- PbZrP2O8 [P-3m1], fixed BaZrP2O8 cell: hybrid DFT (HSE06) (remark: without LO-TO splitting) highest Γ-point phonon frequency 1199 cm⁻¹
- BaAs3 [C2/m], (001) biaxial strain, ε = +0.8%: DFT-PBEsol average volume per atom 26.8 Å³/atom
- LaPd2SbAs [Cmcm], fixed LaMn2SbAs cell: hybrid DFT (HSE06) electronic density of states near the Fermi level (within about 0.2 eV) 0.555 states/eV per atom
- SrCu2GeSi [I4mm]: r2SCAN+D3(BJ) (remark: doubtful: it includes the strain energy of another functional's geometry) formation energy from the elements -0.40 eV per atom
- L10 PtMn, (110) biaxial strain, ε = +0.75%: LDA (VWN) magnetic moment per atom 0.00 μB/atom
- LuScTe [P4/nmm]: DFT (r2SCAN) electronic density of states near the Fermi level (within about 0.2 eV) 0.805 states/eV per atom, intraband plasma frequency ωp (isotropic average) 3.249 eV, unscreened plasma energy in the basal plane 3.388 eV, Drude plasma energy ħω_p along the c axis 2.952 eV, directionally averaged resistivity–mean free path product 17.50 10⁻¹⁶ Ω m², ρλ figure of merit for basal-plane transport 16.21 10⁻¹⁶ Ω m²
- In2Ga2AsP2Sb [P2]: DFT (r2SCAN) average volume per atom 25.7 Å³/atom
- ZrSnO4 [Cmmm], at 4 GPa: hybrid DFT (HSE06) calculated band-gap energy 4.09 eV
- PdTe2 [P-3m1]: DFT (LDA) average volume per atom 23.2 Å³/atom [observed: volume = 23.90 Å³/atom (113 K, diffraction)]
- cadmoselite (cadmium(II) selenide), strained +2.25% in shear between [1-100] and [0001]: DFT (r2SCAN) (remark: doubtful) in-plane (⊥ c) lattice thermal conductivity at room temperature 7.299 W/m-K [observed: unstrained CdSe (hexagonal, point group 6mm, P63mc): thermal conductivity = 6.2 W/(m K) (single crystal, in the basal plane, 293 K)]
- NaBC [P63/mmc]: DFT-PBEsol calculated Eg^dir 0.790 eV
- TiNbCN [P-3m1]: PET-MAD-S 1.6 (machine-learned potential) Hill-averaged shear modulus GH 158.8 GPa, Hill Young's modulus EH 394.5 GPa, second-order elastic constant C11 486.6 GPa, second-order elastic constant C12 103.0 GPa, second-order elastic constant C13 136.9 GPa, second-order elastic constant C33 584.1 GPa [observed: TiNbCN (alloy, Fm-3m): Young's modulus = 460 GPa (sound velocity)]